First-principles data

- tetragonal intermetallic AgCuIn₂ (P4mm): DFT (LDA) cell volume per atom 19 Å³ per atom
- ZrHfSi2 (P21/m): DFT-PBEsol cell volume per atom 17 Å³ per atom
- tetragonal Li₄PH (I4₁/a): DFT-PBE cell volume per atom 14 Å³ per atom
- monoclinic gallium indium nitride (Ga₃InN₄) (Cm): GFN1-xTB (tight binding) cell volume per atom 14 Å³ per atom
- Bi2Te3-type diindium tritelluride (R3̄m): optB88-vdW cell volume per atom 32 Å³ per atom [experimental value: In2Te3 (F-43m): volume = 35.18 Å³/atom (diffraction)]
- wurtzite lithium chloride, -0.8% biaxial strain in the (0001) plane: SCAN cell volume per atom 20 Å³ per atom [experimental value: unstrained LiCl (Fm-3m): volume = 17.00 Å³/atom (diffraction)]
- tetragonal barium titanium tin oxide (Ba₃Ti₂SnO₉) (P4/mmm), at 12 GPa: rigid-ion Morse (force field) cell volume per atom 12 Å³ per atom
- tetragonal intermetallic MnFeNi₆ (P4/mmm): PET-OMat-S (machine-learned potential) cell volume per atom 11 Å³ per atom
- Ga2AlN3 (Immm): DFT-PBEsol cell volume per atom 9 Å³ per atom
- trigonal intermetallic Co₂Ni₂CuPd (P3m1), -2% uniaxial strain along [0001]: EAM (force field) cell volume per atom 12 Å³ per atom
- orthorhombic hafnium tungsten titanium oxide (HfWTi₂O₈) (Imm2), -1.6% uniaxial strain along [010]: DFT-r2SCAN cell volume per atom 11 Å³ per atom
- tetragonal B₂S₂Te (I4₁md), at 4.5 GPa: DFT-PBE cell volume per atom 16 Å³ per atom
- tetragonal Hg₂RbAsSe (I4̄m2): BLYP cell volume per atom 39 Å³ per atom
- monoclinic zirconium tungsten titanium silicide (Zr₂WTiSi₄) (Pm): SevenNet-l3i5 (machine-learned potential) cell volume per atom 16 Å³ per atom
- trigonal hafnium tungsten vanadium carbide (HfWVC₃) (P3̄m1), at 10 GPa: DFT-PBE cell volume per atom 10 Å³ per atom
- monoclinic SnGeSiSe₆ (P2), -0.8% biaxial strain in the (100) plane: MACE-MPA-0 (machine-learned potential) cell volume per atom 38 Å³ per atom
- LaCeBr6 (P-6), +2% uniaxial strain along [11-20]: DFT-PBE cell volume per atom 32 Å³ per atom
- LaMn4Al8 (I4/mmm): PET-OMat-S (machine-learned potential) cell volume per atom 15 Å³ per atom
- V3Fe2CoSn3 (P-62c): DFT-PBE cell volume per atom 16 Å³ per atom
- cubic perovskite potassium manganese trifluoride, -2% biaxial strain in the (001) plane: PET-OMat-S (machine-learned potential) cell volume per atom 15 Å³ per atom [experimental value: unstrained KMnF3 (Pm-3m): volume = 14.70 Å³/atom (298 K, diffraction)]
- C14 Mn₂Zr (P6₃/mmc), spins ferromagnetic: DFT-PBEsol cell volume per atom 14 Å³ per atom
- tetragonal zirconium tin oxide (ZrSnO₄) (P4̄m2): revPBE cell volume per atom 12 Å³ per atom
- trigonal molybdenum manganese indium oxide (Mo₄Mn₂InO₁₇) (P3̄m1): PBE+U cell volume per atom 16 Å³ per atom
- monoclinic GeSi₂ (C2/m): MACE-MPA-0 (machine-learned potential) cell volume per atom 21 Å³ per atom
- Ga2Al3 (Immm): DFT (LDA) cell volume per atom 16 Å³ per atom
- ZrMoSe4 (P-6m2), at 6 GPa: rev-vdW-DF2 cell volume per atom 20 Å³ per atom
- monoclinic magnesium zinc vanadium fluoride (MgZnV₂F₁₀) (C2): SevenNet-0 (machine-learned potential) cell volume per atom 13 Å³ per atom
- PbAl2TiO6 (P-3m1): PBE+D3(BJ) cell volume per atom 11 Å³ per atom
- monoclinic lithium titanium vanadium oxide (Li₃Ti₂VO₆) (C2/m): PBE+U cell volume per atom 9 Å³ per atom
- TaNb2Ru9 (Cmmm), +0.8% biaxial strain in the (100) plane: PET-OMat-S (machine-learned potential) cell volume per atom 15 Å³ per atom
- cubic ruthenium monosilicide (Fm3̄m): DFT-PBE cell volume per atom 15 Å³ per atom
- tetragonal barium titanium zirconium oxide (Ba₂TiZrO₆) (P4/mmm), at 6 GPa: PET-OMAD-S (machine-learned potential) cell volume per atom 13 Å³ per atom